{"formula": "Mg4SiGe", "sg": "P4/mmm", "xc": "r²SCAN", "average volume per atom [Å3/atom]": 21}
{"formula": "monoclinic Sn₂TeSSe₂", "sg": "P2/m, monoclinic", "case": "free-standing 2D crystal, 1-layer", "xc": "PET-OMat-S+D3(BJ) (machine-learned potential)", "E_f [eV per atom]": -0.2}
{"formula": "monoclinic Pb₃Se₂Te", "sg": "C2/c, monoclinic", "xc": "r²SCAN", "average volume per atom [Å3/atom]": 31}
{"formula": "Bi₆Sb₂Se₁₁S", "case": "free-standing 2D crystal", "xc": "PBEsol+D3(BJ)", "ionization potential (IP) [eV]": 5.9}
{"formula": "B3 AlP(110) surface", "case": "t_film = 7.7 Å", "xc": "PBEsol", "E_surf [J/m^2]": 1.0}
{"formula": "tetragonal Zr₂SiGeO₈", "sg": "I4̄, tetragonal", "xc": "rev-vdW-DF2", "mixing enthalpy with respect to I41/a ZrGeO₄ and I41/a ZrSiO₄ [meV/atom]": 5.577}
{"formula": "cubic NaTl", "sg": "Pm3̄m, cubic", "lab value": "NaTl (Fd-3m): formation enthalpy = -37.65 kJ/mol (quoted from Kubaschewski)", "xc": "MACE-MPA-0 (machine-learned potential)", "E_f [eV per atom]": -0.1}
{"formula": "skippenite (Bi₂Se₂Te)", "case": "free-standing 2D crystal, 3-layer slab", "lab value": "bulk Bi2Se2Te (alloy, R-3m): band gap = 0.25 eV (ARPES at 10-80 K)", "xc": "HSE06@PBE", "calculated bandgap [eV]": 1.2}
{"formula": "spinel Si₃N₄", "case": "iron-on-silicon substitution (FeSi) (6-fold site), Fe doping level: 16.7%", "xc": "RPBE", "net spin magnetisation per cell [Bohr magnetons]": 2, "largest on-site spin moment [Bohr magnetons]": 1.787}
{"formula": "hexagonal TaW₂N₃", "sg": "P6̄m2, hexagonal", "xc": "PBE", "lattice constant a [Å]": 2.903, "c-axis lattice parameter [Å]": 8.680}
{"formula": "rhombohedral GaAlN₂", "sg": "R3m, rhombohedral", "xc": "HSE06@PBE", "calculated bandgap [eV]": 3.8}
{"formula": "Mg2SiO4", "sg": "Fd-3m", "case": "Ga substituting for Si, 25% Ga", "xc": "vdW-DF-C09", "net spin magnetisation per cell [Bohr magnetons]": 1, "largest on-site spin moment [Bohr magnetons]": 0.155}
{"formula": "defect chalcopyrite CdAl2Te4", "sg": "I-4", "xc": "RPBE+D3", "E_f [eV per atom]": -0.5}
{"formula": "In2AlP2As", "sg": "P3m1", "case": "(11-20) surface, 10.4 Å film", "xc": "PW91", "electron affinity (EA) [eV]": 4.1}
{"formula": "D03 Mn₃Si", "case": "neutral missing silicon atom (VSi), 32-atom supercell, Si-rich conditions", "xc": "SevenNet-0 (machine-learned potential)", "E_f [eV]": 2.8}
{"formula": "VCr2SeSTe4", "case": "neutral Te-on-Cr antisite (6-fold site) in a sheet, 27-atom cell, from the pure elements", "xc": "MACE-MPA-0 (machine-learned potential)", "remark": "not the ground state", "E_f [eV]": 1.5}
{"formula": "monoclinic HfSn₃O₈", "sg": "P2/m, monoclinic", "case": "bismuth-on-tin substitution (BiSn) (site 2 of 2), substitution level 1/6", "xc": "PET-MAD-S 1.6 (machine-learned potential)", "energy of substitution [eV]": 3.1}
{"formula": "Ge2Sb4SeTe7", "sg": "P1", "case": "neutral Se-on-Ge antisite (site 2 of 2), 28-atom cell, from the pure elements", "xc": "r²SCAN", "remark": "doubtful: it includes the strain energy of another functional's geometry", "E_f [eV]": 0.8}
{"formula": "trigonal NbBiCl", "sg": "P3m1, trigonal", "case": "free-standing 2D crystal, 2-layer slab", "xc": "PBE+D3(BJ)", "average nearest-neighbor distance [Å]": 2.700, "z_max − z_min of the atomic positions [Å]": 11.65, "average spacing between adjacent layers [Å]": 7.538}
{"formula": "hexagonal diamond Sn(0001) surface", "case": "film thickness: 7.6 Å, termination: H", "xc": "PBEsol", "surface energy γ relative to the bulk crystal and gas-phase H₂ [J/m^2]": 0.379}
{"formula": "wurtzite GaN", "sg": "P63mc", "case": "neutral Ga vacancy, 36-atom cell", "lab value": "undoped GaN (hexagonal, P63mc): band gap = 3.44 eV (298 K)", "xc": "PBE", "remark": "doubtful", "calculated widest band gap in the vicinity of the Fermi level [eV]": 1.107, "calculated HOMO-LUMO gap [eV]": 0.163}
{"formula": "YAlO3", "sg": "R-3c", "case": "(11-20) surface, 10.6 Å film", "xc": "PBE", "ionization potential (IP) [eV]": 6.5}
{"formula": "hexagonal SiC", "sg": "P6̄m2, hexagonal", "case": "free-standing 2D crystal, 2-layer slab", "lab value": "bulk SiC (6H): band gap = 3.0 eV (approximate value)", "xc": "HSE06", "calculated bandgap [eV]": 2.8}
{"formula": "tetragonal LaMn₂Ge₂", "sg": "I4/mmm, tetragonal", "case": "aluminum-on-germanium substitution (AlGe), substitution level 1/10", "xc": "PBEsol", "lattice constant a [Å]": 4.011, "c-axis lattice parameter [Å]": 10.93, "mean dopant–neighbour distance over the 4 closest atoms [Å]": 2.445, "relative change in volume per atom [%]": 0.642}
{"formula": "4H-Ag(0001) surface", "case": "t_film = 11.8 Å", "lab value": "Ag (Fm-3m): mean surface energy = 1.14 J/m² (crystal-vapor)", "xc": "SevenNet-0 (machine-learned potential)", "E_surf [J/m^2]": 0.7}
{"formula": "Sc6InAlN8", "sg": "Pmmm", "case": "neutral N vacancy (next to 2 Al and 4 Sc), 32-atom cell, from the pure elements", "xc": "PBE", "E_f [eV]": 3.2}
{"formula": "orthorhombic TiPdSi₂(010) surface", "sg": "Pmc2₁, orthorhombic", "case": "t_film = 14.4 Å", "xc": "PET-OMat-S (machine-learned potential)", "E_surf [J/m^2]": 1.3}
{"formula": "Bi2O2Se", "sg": "I4/mmm", "case": "neutral Bi-on-Se antisite, 25-atom cell, from the pure elements", "xc": "PBE", "E_f [eV]": 2.5}
{"formula": "orthorhombic BaH₂(010) surface", "case": "t_film = 10.3 Å", "xc": "PBE", "remark": "doubtful: it includes the strain energy of another functional's geometry", "E_surf [J/m^2]": 0.5}
{"formula": "CrB-type CaSi", "case": "antimony-on-silicon substitution (SbSi), substitution level 1/16", "xc": "PBEsol", "energy of substitution [eV]": -0.1}
{"formula": "corundum-type Ga₂O₃(101̄1) surface", "case": "t_film = 8.3 Å", "xc": "PBE", "ionization potential (IP) [eV]": 7.3}
{"formula": "hexagonal HfZr₃", "sg": "P6₃/mmc, hexagonal", "xc": "revPBE", "calculated bandgap [eV]": 0.0}